Computed values

Formula	Symmetry	Functional	Theoretical Eg^dir (with SOC) [eV]	lab value
AgCuAl2Te4	I-4	r2SCAN+rVV10	1.45	-
antimony sulfide	C2/m	r2SCAN+rVV10	1.34	Sb2S3 (Pnma): smallest direct gap = 1.72 eV (single crystal, direct, optical absorption)
NiZrSnS3	P21/m	r2SCAN+rVV10	0.35	-
RbPaH2Cl8	P-1	r2SCAN+rVV10	2.79	-
Hg2CdS3	Cc	r2SCAN+rVV10	0.28	-
KMgSb	P4/nmm	r2SCAN+rVV10	1.55	-
CaSb2O4	C2/m	r2SCAN+rVV10	3.31	-
GeTe	Pnma	r2SCAN+rVV10	0.53	-
Bi4O3(BO3)2	P21/c	r2SCAN meta-GGA	2.82	band gap = 3.02 eV
TlBeSbCl6	P3	r2SCAN+rVV10	3.95	-
MgTe	F-43m	r2SCAN+rVV10	2.84	band gap = 3.4 eV (zincblende, direct, low temperature)
tellurium	P63mc	r2SCAN+rVV10	0.22	Te (P3121): band gap = 0.33 eV (0 K, direct)
BaPtF6	R-3m	r2SCAN meta-GGA	2.96	-
PbInBr3	P21/m	r2SCAN+rVV10	2.04	-
Hf3O3N2	Cm	r2SCAN meta-GGA	3.75	-
In6WO12	R-3	r2SCAN meta-GGA	2.76	-
magnesium hexafluoroantimonate	C2	r2SCAN+rVV10	5.41	-
gallium telluride	C2/m	r2SCAN+rVV10	0.92	GaTe (P63/mmc): smallest direct gap = 1.45 eV (film, optical transmission)
orthorhombic antimony triselenide	-	r2SCAN+rVV10	1.04	smallest direct gap = 1.17 eV (orthorhombic, 298 K)
Ag2Ga2Te3Se	C2	r2SCAN+rVV10	0.63	-
pre-perovskite PbTiO3	I4/m	r2SCAN meta-GGA	2.61	-
Pb2HCl5	Cmcm	r2SCAN+rVV10	2.86	-
rhenium tribromide	R-3m	r2SCAN+rVV10	0.99	-
TaPNCl7	P21/c	r2SCAN+rVV10	3.47	-